Calculated properties

Rh₂Sn₃Pb (No. 42) by HSE06 => atomic volume 20.0 Å3/atom
K2TlCl3 (Immm) by PBEsol => atomic volume 30.9 Å3/atom
ZrTi₃Co₄Ge₄ (No. 6) by PET-OMat-S (machine-learned potential) => atomic volume 14.3 Å3/atom
CdIn₂GeN₄ (No. 121) by rSCAN => atomic volume 14.3 Å3/atom
Sr₈Ir₄Co₃Pt (No. 160) by PBEsol => atomic volume 30.4 Å3/atom
Sc2IrCoGa4 (Amm2) by r²SCAN => atomic volume 16.0 Å3/atom
Ru2AgCu3 (Amm2) by r²SCAN => atomic volume 13.4 Å3/atom
Cr₃Mn₄ (No. 139) by MEAM (force field) => atomic volume 12.2 Å3/atom
Rb₂Al₂SeS₃ (No. 6) by HSE06 => atomic volume 33.3 Å3/atom
RbEuS₂ (No. 166) by PBEsol => atomic volume 27.7 Å3/atom [measured: volume 28.12 Å³/atom (293 K, diffraction)]
Nb₂V₃Al (No. 194) by r2SCAN+rVV10 => atomic volume 15.1 Å3/atom
Ba₂IrO₃ (No. 71) by SevenNet-0 (machine-learned potential) => atomic volume 18.2 Å3/atom
Ta₃Nb₂VN₃ (No. 8) by PBEsol => atomic volume 12.7 Å3/atom
BeCdSi2P4 (Ama2) by r²SCAN => atomic volume 19.2 Å3/atom
Ca5As4P4 (C2/m) by r²SCAN => atomic volume 23.9 Å3/atom
MgPbSe₂ (No. 160) by MACE-MPA-0 (machine-learned potential) => atomic volume 25.5 Å3/atom
Y₂AlCo₂Ir (No. 12) by SCAN+rVV10 => atomic volume 16.1 Å3/atom
Hf₆IrPt (No. 200) by PBEsol => atomic volume 18.7 Å3/atom
Ta8Ru (I4/mmm) by r²SCAN => atomic volume 17.4 Å3/atom
BaNiGe (No. 64) by MACE-MPA-0 (machine-learned potential) => atomic volume 25.7 Å3/atom [measured: BaNiGe (Pnma): volume 25.03 Å³/atom (293 K, diffraction)]
Au4Al (I4/m) by PBEsol => atomic volume 16.5 Å3/atom [measured: Au4Al (P213): volume 16.59 Å³/atom (diffraction)]
Nb₂Mo₃ (No. 166) by PBEsol => atomic volume 16.1 Å3/atom
RuSnPb7 (P-6) by r2SCAN+SOC => atomic volume 28.2 Å3/atom
Cs₂SrSe₂O₈ (No. 166) by MACE-MPA-0 (machine-learned potential) => atomic volume 19.0 Å3/atom